Computed values

Within r2SCAN, a neutral Ta-on-W antisite defect (TaW) in TaWMo3N5 (P3m1) (40-atom cell) is found to have a mean radial shift ⟨Δr⟩ of the defect's first neighbours (negative if inward) of 0.018 Å and a max. displacement of host atoms of 0.075 Å. A neutral W-on-Cr antisite defect (WCr) in W5CrN6 (P3m1) (48-atom cell, from the pure elements) was studied in PBEsol, where its ΔE_f equals 1.28 eV. Within r2SCAN, the (10-10) surface of ScAuIn (P-62m) (4.4 Å film) is found to have a surface energy per unit area of 1.24 J m-2. Within PBEsol, a neutral vacancy on the Po sublattice (VPo) (site 1 of 3) in Rb2Po3 (Cc) (30-atom cell) is found to have a mean radial shift ⟨Δr⟩ of the defect's first neighbours (negative if inward) of -0.305 Å and a max. displacement of host atoms of 0.579 Å. Within HSE06, a neutral Se vacancy (next to 3 Ca, 2 Mn and 1 Sn) in Ca2MnSnSe4 (P2/m) (32-atom cell, from the pure elements) is found to have a ΔE_f of 3.83 eV. the RhBiSe (001) surface (P2_13) (9.4 Å film) was studied in r2SCAN, where its ionization potential equals 4.68 eV. Within PBEsol, Rb2KTaNb2O9 (P3m1) is found to have a direction-averaged optical dielectric constant of 5.479, a polarization-averaged long-wavelength refractive index of 2.341 and a n_e − n_o of -0.083. Within mBEEF, a neutral Sn interstitial in Hf2TaSn2Se10 (C2/m) (45-atom cell) (remark: doubtful: the cells may differ in a second way, such as a distortion that only some of them made, so their differences needn't come from the stated change) is found to have an electronic density of states near the Fermi level (within about 0.4 eV) of 0.209 states/eV per atom. Experiment gives DyRh2Si2 (I4/mmm) an ordered moment of 9.9 μB (for Dy, neutron powder diffraction). Within r²SCAN-L, DyRh2Si2 (I4/mmm) is found to have an electronic density of states near the Fermi level (within about 0.4 eV) of 0.750 states/eV per atom, an electron spin polarization in an energy window around E_F of -46.27 % and a max. atomic spin moment m_s of 4.479 μB. KAgC2 (P4/mmm) was studied in PBEsol, where its arithmetic mean of the Voigt and Reuss shear moduli equals 16.55 GPa, its Hill Young's modulus E_H equals 42.68 GPa, its elastic stiffness constant C11 equals 29.31 GPa, its elastic stiffness constant C12 equals 15.14 GPa, its elastic stiffness constant C13 equals 1.85 GPa and its elastic stiffness constant C33 equals 322.7 GPa. Within r²SCAN+D3(BJ), a sheet of PtS2 (R-3m) (2 layers) is found to have a cleaving energy of 0.44 J m-2. Within HSE06, a Se substitutional on Bi (SeBi) in a sheet of CuZnBi (1 in 8) (remark: doubtful) is found to have an electronic density of states near the Fermi level (within about 0.4 eV) of 0.198 states/eV per atom. A (001) thin film of Y5Ir2 (about 7 Å thick, with Co for the outermost Ir) was studied in PBEsol, where its WF equals 3.16 eV. Within HSE12, the Fe3Ga2 (10-11) surface (R-3m) (10.1 Å film) (remark: doubtful) is found to have a WF of 4.32 eV. A 2D slab of TiSTe (R-3m) (3 layers) was studied in LDA (remark: doubtful), where its WF equals 4.98 eV. Within LDA, Nb substituting for Hf in ScHfTe4 (P2/m) (1 in 4) is found to have an electronic density of states near the Fermi level (within about 0.4 eV) of 0.375 states/eV per atom. Within HSE06, the AuBi2Sb (10-10) surface (R-3m) (6.2 Å film) is found to have an electronic density of states near the Fermi level (within about 0.2 eV) of 0.257 states/eV per atom. Co6Ni3Cu (Amm2) was studied in PBEsol, where its bulk modulus B equals 230 GPa. ZrPtSSe3 (Pm) was studied in HSE06+D3, where its atomic volume equals 22.6 A^3/atom. the Zr2TiNbN4 (110) surface (P4mm) (6.7 Å film) was studied in r2SCAN, where its WF equals 2.35 eV. the BaBe2N2 (101) surface (I4/mcm) (9.3 Å film) was studied in HSE06, where its surface energy per unit area equals 0.98 J m-2. Within SevenNet-0 (machine-learned potential), the L10 FeNi (110) surface (P4/mmm) (8.7 Å film) is found to have a surface energy per unit area of 2.08 J m-2. An I substitutional on Te (ITe) (site 3 of 6) in BiInSb2Te6 (Cm) (1 in 18) was studied in optPBE-vdW, where its computed highest occupied to lowest unoccupied eigenvalue gap equals 0.000 eV. A (11-20) thin film of BaAlSnH (about 11 Å thick (on the ordered crystal's own axes), with I for the outermost H) was studied in HSE06, where its electron affinity equals 3.67 eV. A neutral vacancy on the Sn sublattice (VSn) in SiSn (Fmmm) (32-atom cell, Sn-rich) was studied in r²SCAN+D3(BJ)+SOC (remark: doubtful: it includes the strain energy of another functional's geometry), where its ΔE_f equals 1.68 eV. Within r2SCAN, the rhombohedral EuOF (0001) surface (12.8 Å film) is found to have a surface energy per unit area of 1.05 J m-2. Within MS0, a neutral Si-on-Sn antisite defect (SiSn) (site 5 of 5) in Sn5Ge3Si4 (Pm) (24-atom cell, from the pure elements) (remark: doubtful: it includes the strain energy of another functional's geometry) is found to have a ΔE_f of 0.07 eV. Within PET-MAD-S 1.6 (machine-learned potential), Hf5NbN6 (R32) is found to have an enthalpy of formation of -1.83 eV/atom. The (100) surface of Rb2N3I (P4/mbm) (15.5 Å film) was studied in HSE06, where its ionization potential equals 5.99 eV. A neutral N interstitial in Al6NAsSb4 (C2) (36-atom cell, from the pure elements) was studied in PBEsol, where its ΔE_f equals -0.96 eV. Within r²SCAN+D3(BJ), the Mg5Y (101) surface (P4/mmm) (13.3 Å film) is found to have an electronic density of states near the Fermi level (within about 0.2 eV) of 0.682 states/eV per atom. Within r2SCAN, the Mo2AlC (11-20) surface (R3m) (6.0 Å film) is found to have a computed VBM–CBM gap of 0.00 eV.